DFT results

Formula	Symmetry	Case	lab value	Method	Remark	Result
TiCoNi2Ge2	P4mm	-	-	DFT (LDA)	-	DOS within ~0.2 eV of E_F 1.226 states/eV per atom; spin polarization P close to the Fermi level -20.14 %; largest atomic spin magnetic moment 0.783 Bohr magnetons
KCdCO3F	P-6m2	at 1.5 GPa	-	DFT (r2SCAN)	doubtful	orientationally averaged effective hole mass (harmonic average) 6.060 mₑ
TiMn2B4	Immm	-	-	PBEsol+DMFT	-	largest lasting magnetic moment of any d shell in the paramagnetic regime 1.620 Bohr magnetons; max. d-shell μ_inst 2.423 Bohr magnetons
RhCo2Ni	Pmm2	-	-	DFT-PBEsol	-	DOS within ~0.2 eV of E_F 1.012 states/eV per atom; average Fermi velocity 2.831 10⁵ m/s; spin polarization P close to the Fermi level -34.32 %; shear modulus (VRH average) 111.4 GPa; Hill-averaged Young's modulus 289.2 GPa; largest atomic spin magnetic moment 1.759 Bohr magnetons
CsB3S5	P1	+1.5% uniaxial strain along [100]	-	DD-r2SCANH	-	calculated bandgap 4.48 eV
Rh2NiCuAl4	Amm2	at 10 GPa	-	r2SCAN+rVV10+SOC	-	DOS within ~0.2 eV of E_F 0.350 states/eV per atom
Ni5AgIn9	P31m	-1% biaxial strain in the (0001) plane	-	hybrid DFT (HSE06)	-	calculated bandgap 0.00 eV
Ca3HfTiO7	I4mm	at 16 GPa	-	DFT (r2SCAN)	-	conduction-band effective mass 0.65 mₑ
Pt2HfGe2	I4/mmm	-	-	SevenNet-l3i5 (machine-learned potential)	doubtful: it relaxed to a cell whose proportions differ from the given one's by over 8%	formation enthalpy -0.45 eV atom⁻¹
CaAsP	Pna21	-	-	GLLB-SC	-	orientationally averaged effective hole mass (harmonic average) 2.708 mₑ
EuNiSn3	I4mm	+0.8% biaxial strain in the (001) plane	-	DFT-PBEsol	-	volume 23.4 Å^3/atom
Sr2WAgO6	C2/m	+1.2% uniaxial strain along [001]	-	DFT-PBEsol	-	DOS within ~0.2 eV of E_F 0.304 states/eV per atom; energy relative to the unstrained structure 0.651 meV atom⁻¹; uniaxial stress (tension positive) 1.320 GPa
C14H14F2N2OZn	P-1	-	-	r2SCAN+D3(BJ)-ATM	doubtful	orientationally averaged effective hole mass (harmonic average) 1.890 mₑ
C8H6F3NO	P-1	at 4.5 GPa	C8H6F3NO (P-1) at ambient pressure: volume 10.30 Å³/atom (150 K, diffraction)	HSE06+D3(BJ)	-	volume 8.1 Å^3/atom
hexagonal niobium diboride	-	+3.6% biaxial strain in the (10-10) plane, other dimensions held	-	HSE12s	-	DOS within ~0.2 eV of E_F 0.324 states/eV per atom; average Fermi velocity 9.080 10⁵ m/s
LiO2Br	P42/ncm	-	-	rev-vdW-DF2	-	calculated smallest direct gap 1.260 eV
SrRuFeO6	P-31m	-	-	DFT (r2SCAN)	not the ground state	volume 13.0 Å^3/atom
Rh2Pd3	R-3m	at 6 GPa	-	DFT-PBEsol	-	volume 13.8 Å^3/atom
InAlSe2	I-42d	at 0.5 GPa	-	WC	-	orientationally averaged effective hole mass (harmonic average) 0.446 mₑ
As	Pm-3m	-	-	r2SCAN+D3(BJ)	-	DOS within ~0.4 eV of E_F 0.248 states/eV per atom
TiWCo3	Cc	-	-	PET-OMat-S (machine-learned potential)	-	volume 12.7 Å^3/atom
BeCu4S5	R3m	-0.5% biaxial strain in the (11-20) plane	-	DFT (r2SCAN)	-	DOS within ~0.2 eV of E_F 0.636 states/eV per atom; energy relative to the unstrained structure 0.457 meV atom⁻¹; mean in-plane stress (negative in compression) -0.724 GPa
C15 ZrMo2	Fd-3m	-	-	EAM (force field)	without LO-TO splitting	highest-frequency Γ mode without LO–TO splitting 312 cm^-1
YFeIrSi2	I-4m2	-2% biaxial strain in the (001) plane	-	HISS+SOC	-	volume 15.0 Å^3/atom